First-principles data

BaCuAlSi2 (space group I-4m2), +1.6% uniaxial strain along [001], other dimensions held; SevenNet-l3i5 (machine-learned potential) (remark: without LO-TO splitting); highest phonon wavenumber at q = 0 (without LO–TO splitting): 295 cm⁻¹
AgInGe2O6 (space group R3, No. 146); r²SCAN+rVV10; enthalpy of formation: -1.47 eV per atom
NbW3 (space group P4/mmm); hybrid DFT (HSE06) (remark: doubtful: it includes the strain energy of another functional's geometry); relative total energy (Fm-3m phase taken as zero): 5.97 meV atom⁻¹
barium yttrium oxide (space group Fd-3m, No. 227); hybrid DFT (HSE06); electron effective mass: 0.46 mₑ
Al4P3As (space group P-4m2, No. 115); rSCAN; mh* (harmonic average over directions): 0.361 mₑ
Mo5NbRh2 (space group P-4m2, No. 115); PET-OMAD-S (machine-learned potential); G_VRH: 85.71 GPa; Young's modulus (Voigt–Reuss–Hill average): 230.5 GPa; stiffness matrix element C11: 428.3 GPa; stiffness matrix element C12: 162.8 GPa; stiffness matrix element C13: 157.0 GPa; stiffness matrix element C33: 417.7 GPa
MgZrNi2 (space group P4/mmm, No. 123); PBEsol+DMFT; largest lasting magnetic moment of any d shell in the paramagnetic regime: 0.066 μB; instantaneous d-shell moment (maximum over sites): 0.986 μB; quasiparticle mass renormalisation: 1.201
MgAg2SnS4 (space group P-42m, No. 111); DFT-PBEsol; bulk modulus K: 61 GPa
BaZn2GeGa (space group I4mm, No. 107); SevenNet-0 (machine-learned potential) (remark: without LO-TO splitting); highest phonon wavenumber at q = 0 (without LO–TO splitting): 130 cm⁻¹
Sr2SeTe (space group R-3m, No. 166); DFT-PBEsol; calculated min. direct gap: 2.263 eV
tetragonal SiS2 (space group I-42d), +0.8% biaxial strain in the (110) plane; PET-OMAD-S+D3(BJ) (machine-learned potential); cell volume per atom: 20.4 Å^3/atom; vs measured: unstrained SiS2 (I-42d): volume 21.34 Å³/atom (diffraction)
Zr2Ti2PbAs (space group I4mm, No. 107), in the Zr2Ti2PbSb lattice; DFT (r2SCAN) (remark: without LO-TO splitting); highest phonon wavenumber at q = 0 (without LO–TO splitting): 275 cm⁻¹
Hf2CuIn (space group P4/mmm); DFT (r2SCAN); cell volume per atom: 18.9 Å^3/atom
stannite-type CuMn2InSe4 (space group I-42m); hybrid DFT (HSE06) (remark: without LO-TO splitting); highest phonon wavenumber at q = 0 (without LO–TO splitting): 221 cm⁻¹
CsRbSn2O3 (space group R-3m), -2.4% biaxial strain in the (10-10) plane, other dimensions held; hybrid DFT (HSE06); average nearest-neighbor distance: 2.338 Å; shortest Sn–neighbor distance in the first coordination shell: 2.035 Å; maximum first-shell Sn–neighbour separation r_max: 2.048 Å
BaNiSn3 (space group I4mm, No. 107), biaxially strained by -2% in the (001) plane; hybrid DFT (HSE06) (remark: without LO-TO splitting); highest phonon wavenumber at q = 0 (without LO–TO splitting): 198 cm⁻¹
Ti2NbAl3 (space group Cmmm, No. 65); OFR2; cell volume per atom: 16.0 Å^3/atom
Pb5SSeTe3 (space group R3m, No. 160); DFT-PBEsol (remark: doubtful); mh* (harmonic average over directions): 0.106 mₑ
Ti2Pt2InSb (space group I-42d, No. 122); AM05; calculated bandgap: 0.72 eV
CdHg4Se3Te2 (space group Cm, No. 8); SevenNet-l3i5 (machine-learned potential); enthalpy of formation: -0.25 eV per atom
SrNi2Si2N (space group I4/mmm), +2% uniaxial strain along [100]; DFT-PBEsol; cell volume per atom: 14.4 Å^3/atom
Ba3As2Sb (space group P-62m, No. 189); DFT-PBEsol; lowest zone-center optical phonon frequency (negative if imaginary): 46.65 cm⁻¹; Tr(κL)/3 at 300 K: 1.217 W m⁻¹ K⁻¹; lattice contribution to the thermal conductivity normal to the c axis at 300 K: 1.316 W m⁻¹ K⁻¹; c-axis component of the lattice thermal conductivity tensor at 300 K: 1.020 W m⁻¹ K⁻¹; lattice thermal conductivity (κxx + κyy + κzz)/3 at 300 K with one isotope per element: 1.219 W m⁻¹ K⁻¹
SrYCd4 (space group I-4m2, No. 119); DFT (r2SCAN) (remark: doubtful: two programs disagree under PBEsol); theoretical density: 6.132 g/cm^3
CdZnGe (space group Cmcm, No. 63); hybrid DFT (HSE06) (remark: doubtful: it relaxed to a cell whose proportions differ from the given one's by over 8%; without LO-TO splitting); highest phonon wavenumber at q = 0 (without LO–TO splitting): 245 cm⁻¹
EuSn2 (space group P-3m1, No. 164); PBEsol+SOC; electronic DOS in a window of about ±0.4 eV centered on the Fermi energy: 1.454 states/eV per atom; maximum local spin moment: 6.561 μB; maximum absolute local orbital moment: 0.208 μB
Bi2GeSb2Te7 (space group P-3m1); r²SCAN+rVV10; calculated min. direct gap: 0.540 eV
RbKSe5 (space group Cm, No. 8); DFT-PBEsol; a-axis length: 10.53 Å; cell length b: 8.388 Å; unit cell dimension c: 5.144 Å; theoretical density: 4.283 g/cm^3; average nearest-neighbor distance: 2.709 Å; lattice parameter β (conventional cell): 117.5 °
Sc2AgZn (space group Cmcm, No. 63); DFT-PBEsol (remark: without LO-TO splitting); highest phonon wavenumber at q = 0 (without LO–TO splitting): 226 cm⁻¹
CaYPd2 (space group P4/mmm, No. 123); DFT-PBEsol; enthalpy of formation: -0.77 eV per atom
Rb2Ag2TiSe4 (space group C222, No. 21), in the K2Ag2TiSe4 lattice; hybrid DFT (HSE06); calculated min. direct gap: 2.434 eV
monoclinic lanthanum niobate, biaxially strained by +1% in the (010) plane; r²SCAN+D3(BJ)-ATM; calculated bandgap: 4.29 eV; vs measured: unstrained LaNbO4 (monoclinic fergusonite, C2/c): band gap 4.35 eV (powder, UV-vis diffuse reflectance)
TaV2Mo5 (space group I4/mmm, No. 139); PET-OMAD-S (machine-learned potential); lowest zone-center optical phonon frequency (negative if imaginary): 140.1 cm⁻¹